{"compound": "V-Mo-Al compound V3Mo3Al", "space_group": "No. 2", "system": "(010) face, 11.3 Å film", "method": "DFT (PBEsol)", "electronic DOS in a window of about ±0.2 eV centered on the Fermi energy [states/eV per atom]": 0.854}
{"compound": "Y-Ag-In compound YAg2In", "space_group": "No. 225", "method": "DFT (LDA)", "electronic DOS in a window of about ±0.2 eV centered on the Fermi energy [states/eV per atom]": 0.359, "mean Fermi speed [10⁵ m/s]": 7.319}
{"compound": "Pd-Ag compound PdAg3", "space_group": "No. 59", "system": "(100) face, 7.0 Å film", "method": "TASK", "remark": "doubtful", "electronic DOS in a window of about ±0.2 eV centered on the Fermi energy [states/eV per atom]": 0.291}
{"compound": "CoPt3Se8", "space_group": "R-3m", "system": "sheet, 2 layers", "method": "DFT (LDA)", "electronic DOS in a window of about ±0.2 eV centered on the Fermi energy [states/eV per atom]": 0.542}
{"compound": "magnesium rhodium tin germanide Mg4Rh2SnGe", "space_group": "No. 187", "method": "HISS", "electronic DOS in a window of about ±0.2 eV centered on the Fermi energy [states/eV per atom]": 0.272}
{"compound": "LaYS2", "space_group": "R-3m", "system": "(11-20) surface, 7.9 Å film", "method": "BLYP", "electronic DOS in a window of about ±0.2 eV centered on the Fermi energy [states/eV per atom]": 0.675}
{"compound": "calcium zinc gallium silicide CaZn2GaSi", "space_group": "No. 119", "system": "(100) face, 4.0 Å film", "method": "DFT (PBEsol)", "remark": "doubtful", "electronic DOS in a window of about ±0.2 eV centered on the Fermi energy [states/eV per atom]": 0.423}
{"compound": "scandium zirconium silicide ScZrSi", "space_group": "No. 129", "method": "r2SCAN+rVV10", "electronic DOS in a window of about ±0.2 eV centered on the Fermi energy [states/eV per atom]": 0.648}
{"compound": "NbW4S10", "space_group": "Cm", "system": "sheet, 1 layer", "method": "r2SCAN+D3(BJ)", "electronic DOS in a window of about ±0.2 eV centered on the Fermi energy [states/eV per atom]": 0.236}
{"compound": "Ti-Ni-Zn compound Ti4NiZn", "space_group": "No. 123", "system": "(110) face, 6.3 Å film", "method": "DFT (PBEsol)", "electronic DOS in a window of about ±0.2 eV centered on the Fermi energy [states/eV per atom]": 1.161, "spin polarisation in the vicinity of the Fermi level [%]": 11.39, "largest local spin magnetic moment μ_spin [μ_B]": 0.767}
{"compound": "Ba-Au-Ni-Sn compound BaAuNiSn2", "system": "(100) surface slab, about 9 Å thick (on the ordered crystal's own axes), with Ge for the outermost Sn", "method": "DFT (PBEsol)", "electronic DOS in a window of about ±0.2 eV centered on the Fermi energy [states/eV per atom]": 0.669}
{"compound": "C3Si2W", "space_group": "No. 44", "system": "(010) face, 19.1 Å film", "method": "HISS", "electronic DOS in a window of about ±0.2 eV centered on the Fermi energy [states/eV per atom]": 0.181}
{"compound": "HfNbN2", "space_group": "Pbcm", "system": "(010) surface, 10.5 Å film", "method": "DFT (r2SCAN)", "electronic DOS in a window of about ±0.2 eV centered on the Fermi energy [states/eV per atom]": 0.329}
{"compound": "Sr-Ca-Zn compound Sr3CaZn2", "space_group": "No. 99", "system": "(110) face, 8.1 Å film", "method": "hybrid DFT (HSE06)", "remark": "doubtful", "electronic DOS in a window of about ±0.2 eV centered on the Fermi energy [states/eV per atom]": 0.768}
{"compound": "WC-type HfS", "space_group": "No. 187", "system": "(11-20) face, 11.7 Å film", "method": "DFT (PBEsol)", "electronic DOS in a window of about ±0.2 eV centered on the Fermi energy [states/eV per atom]": 0.658}
{"compound": "manganese germanide MnGe", "space_group": "No. 191", "method": "DFT (LDA)", "electronic DOS in a window of about ±0.2 eV centered on the Fermi energy [states/eV per atom]": 0.500, "spin polarisation in the vicinity of the Fermi level [%]": -22.70, "largest local spin magnetic moment μ_spin [μ_B]": 2.288, "measured": "MnGe (B20, P213): ordered moment 1.81 μB (for Mn, neutron powder diffraction)"}
{"compound": "aluminum niobium carbide AlNbC2", "space_group": "No. 166", "system": "(10-10) face, 9.0 Å film", "method": "DFT (PBEsol)", "electronic DOS in a window of about ±0.2 eV centered on the Fermi energy [states/eV per atom]": 0.348}
{"compound": "La-Co-Zn compound LaCoZn", "space_group": "No. 189", "system": "(10-10) face, 12.1 Å film", "method": "DFT (PBEsol)", "electronic DOS in a window of about ±0.2 eV centered on the Fermi energy [states/eV per atom]": 0.672}
{"compound": "LaY2RhPd2Sn3", "space_group": "Amm2", "system": "(010) surface, 12.9 Å film", "method": "hybrid DFT (HSE06)", "electronic DOS in a window of about ±0.2 eV centered on the Fermi energy [states/eV per atom]": 0.305}
{"compound": "B2CRh2Y", "space_group": "No. 139", "system": "(100) face, 3.7 Å film", "method": "DFT (LDA)", "electronic DOS in a window of about ±0.2 eV centered on the Fermi energy [states/eV per atom]": 0.431}
{"compound": "W3MoCr2", "space_group": "P4/mmm", "system": "(110) surface, 4.3 Å film", "method": "hybrid DFT (HSE06)", "electronic DOS in a window of about ±0.2 eV centered on the Fermi energy [states/eV per atom]": 0.827}
{"compound": "Sc-Au-In compound Sc2Au3In", "space_group": "No. 164", "system": "(10-10) face, 8.2 Å film", "method": "hybrid DFT (HSE06)", "electronic DOS in a window of about ±0.2 eV centered on the Fermi energy [states/eV per atom]": 0.383}
{"compound": "Ta-W-Mn compound Ta2WMn", "space_group": "No. 123", "method": "DFT (r2SCAN)", "electronic DOS in a window of about ±0.2 eV centered on the Fermi energy [states/eV per atom]": 0.537, "mean Fermi speed [10⁵ m/s]": 5.167, "modulus of rigidity (Hill average) [GPa]": 91.87, "Hill Young's modulus E_H [GPa]": 245.8, "single-crystal elastic constant C11 [GPa]": 399.9, "single-crystal elastic constant C12 [GPa]": 192.6}
{"compound": "Ti-Al compound TiAl2", "space_group": "No. 59", "method": "r2SCAN+rVV10", "electronic DOS in a window of about ±0.2 eV centered on the Fermi energy [states/eV per atom]": 0.632}
{"compound": "Ca4La", "space_group": "R-3m", "system": "(11-20) surface, 3.8 Å film", "method": "DFT (PBEsol)", "electronic DOS in a window of about ±0.2 eV centered on the Fermi energy [states/eV per atom]": 1.833}
{"compound": "HfPt2Cu", "space_group": "I4/mmm", "system": "(100) surface, 7.9 Å film", "method": "MS-B86bl", "electronic DOS in a window of about ±0.2 eV centered on the Fermi energy [states/eV per atom]": 0.831}
{"compound": "Mg-La-Y compound Mg3La4Y", "space_group": "No. 123", "method": "hybrid DFT (HSE06)", "electronic DOS in a window of about ±0.2 eV centered on the Fermi energy [states/eV per atom]": 1.016}
{"compound": "Ir-Co-Ag compound IrCo2Ag", "space_group": "No. 166", "system": "(11-20) face, 6.6 Å film", "method": "vdW-DF-cx", "electronic DOS in a window of about ±0.2 eV centered on the Fermi energy [states/eV per atom]": 1.079, "spin polarisation in the vicinity of the Fermi level [%]": -33.61, "largest local spin magnetic moment μ_spin [μ_B]": 1.809}
{"compound": "Mn-Al compound MnAl", "space_group": "No. 221", "system": "(110) face, 6.2 Å film", "method": "mBEEF", "electronic DOS in a window of about ±0.2 eV centered on the Fermi energy [states/eV per atom]": 0.594, "spin polarisation in the vicinity of the Fermi level [%]": -55.17, "largest local spin magnetic moment μ_spin [μ_B]": 3.818}
{"compound": "V-Ir compound V5Ir", "space_group": "No. 65", "system": "(010) face, 18.7 Å film", "method": "DFT (PBEsol)", "electronic DOS in a window of about ±0.2 eV centered on the Fermi energy [states/eV per atom]": 0.970}
{"compound": "NbNi2Sn", "system": "(110) film, about 11 Å thick, with Al for the outermost Sn", "method": "hybrid DFT (HSE06)", "electronic DOS in a window of about ±0.2 eV centered on the Fermi energy [states/eV per atom]": 0.418}
{"compound": "Fe-Pt-Ni compound FePt2Ni", "system": "(100) surface slab, about 9 Å thick, with Ru for the outermost Fe", "method": "hybrid DFT (HSE06)", "electronic DOS in a window of about ±0.2 eV centered on the Fermi energy [states/eV per atom]": 0.430, "spin polarisation in the vicinity of the Fermi level [%]": -32.96, "largest local spin magnetic moment μ_spin [μ_B]": 3.656}